At the OFR2 level, LaZnGe (P-6m2, hexagonal) shows a volume of 22.5 Å³/atom. According to PET-OMAD-S (machine-learned potential), Al3NO3 (R-3m, rhombohedral) has a mean lattice thermal conductivity at 300 K of 37.22 W/(m K), a lattice thermal conductivity across the c axis at 300 K of 34.67 W/(m K), a lattice thermal conductivity along the c axis at 300 K of 42.32 W/(m K) and a mean lattice thermal conductivity at 300 K with a single isotope of each element of 37.26 W/(m K). At the LDA level, ZrSi2C3 (Imm2, orthorhombic) shows a theoretical smallest direct gap of 0.348 eV. According to N12, ordered GeS0.8Se0.2 (R-3m, rhombohedral) has a formation energy of -0.14 eV/atom. According to r2SCAN, molybdenum mononitride (P6_3/mmc, hexagonal) (+0.75% uniaxial deformation along [0001]) has a lattice constant a of 2.840 Å, a lattice constant c of 11.48 Å, a density of 9.108 g/cm³, a mean distance to the nearest neighbour of 2.160 Å, a shortest distance from Mo to its first shell of neighbours of 2.140 Å and a longest distance from Mo to its first shell of neighbours of 2.219 Å. In the lab, unstrained MoN (hexagonal) shows a density of 9.18 g/cm³ (theoretical density). At the PBEsol level, IrPt3 (Cmmm, orthorhombic) shows a volume of 14.8 Å³/atom. At the HSE06 level, ScMnNi4 (F-43m, cubic) shows a lowest optical phonon at the zone centre (negative if imaginary) of 123.1 cm⁻¹. At the PBEsol level, LaYNi4In2 (P-6m2, hexagonal) shows a lowest optical phonon at the zone centre (negative if imaginary) of 70.41 cm⁻¹, a resistivity from phonons at 300 K (in the basal plane) of 18.53 μΩ cm, a resistivity from phonons at 300 K (along c) of 44.13 μΩ cm, an electron-phonon coupling constant λ of 0.355 and an electrons' mean free path at 300 K of 6.028 nm. According to WC, mercuric molybdate (C2/c, monoclinic) (+0.8% uniaxial deformation along [100]) has an energy relative to the unstrained cell of 0.349 meV/atom and a uniaxial stress, positive in tension of 1.063 GPa. At the HSE06 level, BaCaSr4In2O2 (I4/mmm, tetragonal) shows a density of states within about 0.2 eV of the Fermi level of 0.521 states/eV per atom. At the PBEsol level, BaCu3O4 (Cmmm, orthorhombic) (biaxial ε∥ = +2%, (010) plane) shows a density of states within about 0.2 eV of the Fermi level of 0.335 states/eV per atom, a spin polarisation near the Fermi level of 0.27 %, a largest spin moment on one atom of 0.202 μB, an energy relative to the unstrained cell of 5.383 meV/atom and a mean in-plane stress, positive in tension of 2.842 GPa. According to sX-LDA, Sc2Br4ICl (Cm) has a volume of 30.2 Å³/atom. At the GW (G₀W₀@r²SCAN) level, BaMgO2 (P4/nmm, tetragonal) shows a theoretical smallest direct gap of 4.671 eV. According to HSE06, In2Al (C2/m, monoclinic) has a volume of 23.4 Å³/atom. According to r2SCAN, Ba4Zr3PbO12 (Im-3m, cubic) (-1.6% uniaxial deformation along [111]) (remark: without LO-TO splitting) has a highest zone-center phonon frequency of 769 cm-1. According to PBEsol, ordered SrSb0.5As2.5 (Cm, monoclinic) has a bulk modulus of 42 GPa. According to r2SCAN, CrB-type YGe has an electron-phonon coupling constant λ of 0.323 and an electrons' mean free path at 300 K of 7.398 nm. At the HSEsol level, CaCu2SiSe4 (I-42m, tetragonal) (lattice parameters set to CaCu2SiS4 values) shows a theoretical smallest direct gap of 2.323 eV. At the r2SCAN level, Y2Ga3N5 (Imm2, orthorhombic) shows a theoretical smallest direct gap of 1.344 eV. According to HSE06, Ag2Cu (I4/mmm, tetragonal) (remark: without LO-TO splitting) has a highest zone-center phonon frequency of 171 cm-1. At the PBEsol level, SiMoO5 (C2/c, monoclinic) shows a bulk modulus of 73 GPa. According to PBEsol, cuprite (red copper oxide) (+1.5% uniaxial deformation along [110]) has a volume of 12.6 Å³/atom. Experiment gives unstrained Cu2O (Pn-3m) a volume of 12.96 Å³/atom (diffraction). At the PET-OMat-S (machine-learned potential) level, InGa5P3As3 (P3m1, trigonal) shows an elastic constant C44 of 32.54 GPa, a Poisson's ratio (Hill average) of 0.251, a Vickers hardness (empirical estimate) of 5.702 GPa, a longitudinal speed of sound in a polycrystal of 4.942 km/s, a transverse speed of sound in a polycrystal of 2.849 km/s and an elastic Debye temperature of 330.1 K. At the evGW0@PBEsol level, MgAl2TiO6 (R3, rhombohedral) (-2.4% uniaxial deformation along [0001]) shows a theoretical smallest direct gap of 6.545 eV.